Calculated properties

| Formula | Space group | Case | Method | Result | experiment |
|---|---|---|---|---|---|
| BeCaGe | P4/nmm | - | r2SCAN | calculated density 3.62 g/cm^3; decomposition energy ΔEd (compound minus competing phases) 66 meV per atom; cohesion energy 3.70 eV per atom; density of states at the Fermi level 0.10 per eV per atom | - |
| MoGeAs | C2/m | temperature: 300 | Boltzmann equation in the hybrid HSE06 | average phonon broadening relative to mode frequency at 300 K from the BTE with the HSE06 hybrid functional 0.37 %; HSE06 BTE fraction of phonon thermal conductivity arising from intermode tunneling at 300 K 0.56 % | - |
| Bi6SnSb2Se | R3m | - | r2SCAN+rVV10 | volume-normalized absorption cross-section of a small spherical particle in water, averaged over λ = 400–700 nm 8.0 μm² per μm³ | - |
| Rb5AlO4 | P21/c | - | r2SCAN | net magnetization 0.00 μB per atom | - |
| Al3Co2Mn5V2(312) surface | Immm | - | r2SCAN | WF 4.65 eV | - |
| Cu2BaO4 | Fmmm | temperature: 300 | r2SCAN | κL,c(300 K) from DFT (r2SCAN) + phonon BTE 6.19 W/(m·K) | - |
| AlBe2Ir5Hf2 | P4/mbm | - | r2SCAN | elastic shear modulus 134 GPa; elastic modulus (E) 341 GPa | - |
| CuBiTe | Pnma | - | r2SCAN+rVV10 | heat of formation -0.02 eV per atom | - |
| BiHf3 | I-4 | - | r2SCAN+rVV10 | calculated electronic band gap 0.00 eV | - |
| ZrYTe2 | R-3m | - | r2SCAN | heat of formation -1.08 eV per atom | - |
| Ag2CdSnSe4 | I-4 | temperature: 300, bands: hse06, carriers: holes, doping: 19 | strained cells' levels (r2SCAN, without spin-orbit coupling) | deformation potential constant for holes 2.8 eV | - |
| tetragonal ZrOS | P4/nmm | - | r2SCAN | volume per atom 13.8 A^3/atom | ZrOS (P213): volume = 15.40 Å³/atom (diffraction) |
| V6PtHgBa10O24 | P-3 | - | r2SCAN+U | net magnetization 0.00 μB per atom | - |
| CsIO3 | Pmn21 | - | DD-r2SCANH with spin-orbit coupling | calculated electronic band gap 5.53 eV | CsIO3 (R3m): band gap = 4.2 eV (powder) |
| V2Hg3O6(10-4) surface | P21/c | - | r2SCAN | ionization energy 7.09 eV | - |
| Os2ZrHf(100) surface | Fm-3m | - | r2SCAN | specific surface energy 2.82 J m⁻² | - |
| MgF2 | Pa-3 | - | TASK | calculated difference between the minimum direct gap and the fundamental gap with the TASK functional 0.00 eV | - |
| AuRa2P | Fm-3m | - | r2SCAN | elastic shear modulus 22 GPa; elastic modulus (E) 56 GPa | - |
| La2CaSi2S2 | R-3m | spin-orbit: if heavy | r2SCAN | line resistivity at 8 nm linewidth and 300 K (square cross-section, r2SCAN with any spin-orbit coupling correction) 35.0 micro-ohm cm | - |
| Na2As | P-62m | - | r2SCAN | net magnetization 0.00 μB per atom | - |
| Na2ZnPbSn4 | P1 | temperature: 600, bands: hse06, doping: 19 | r2SCAN's bands fitted to HSE06's (with spin-orbit coupling) | Eg used (HSE06+SOC, < 0 for band overlap) 0.37 eV | - |
| delafossite GaCuO2 | - | - | r2SCAN | mean linear thermal expansion coefficient at 300 K within the full quasi-harmonic approximation (r2SCAN) 7.0 ×10⁻⁶ K⁻¹; percentage of the positive CTE contribution offset by negative-Grüneisen modes at 300 K (r2SCAN) 1 %; r2SCAN-calculated κph/CLTE at T = 300 K 4.41 MW/m | - |
| Sn3HfS6 | R3m | - | r2SCAN+rVV10, from the optical spectrum | plasma frequency ωp of the free electrons 2.98 eV | - |
| SnGa2Mn | P21/c | - | r2SCAN | volume per atom 18.6 A^3/atom | - |
| CoFeP2 | Pmn21 | - | r2SCAN | compression modulus 217 GPa | - |
| W2TaB(107) surface | Pmmn | - | r2SCAN | specific surface energy 3.56 J m⁻² | - |
| CrWSi4(11-22) surface | P6422 | spin-paired calculation | r2SCAN | WF 4.48 eV | - |
| Al2ZnGeSb4 | I-42m | carriers: both | PBEsol, with the gap widened to HSE06's | electronic part of the relative permittivity after widening the bandgap to that of HSE06 13.0; ε_static (Eg widened to the HSE06 value) 13.9 | - |
| Os5Zr4Sc | P4/m | - | Ziman's formula (on r2SCAN's electron-phonon coupling, with PBEsol's spin-orbit correction) | r2SCAN phonon-limited temperature coefficient of resistivity α at 300 K with any correction for spin-orbit coupling 0.366 % per K | - |
| CuAu2TaTe4 | P31 | - | strained cells' levels (r2SCAN, without spin-orbit coupling) | electron deformation potential 0.8 eV | - |
| TaSe3 | Pnma | - | optB86b-vdW | calculated density 8.12 g/cm^3; decomposition energy ΔEd (compound minus competing phases) 37 meV per atom; density of states at the Fermi level 0.25 per eV per atom | - |
| YBiGaAlO6 | P21 | - | r2SCAN | net magnetization 0.00 μB per atom | - |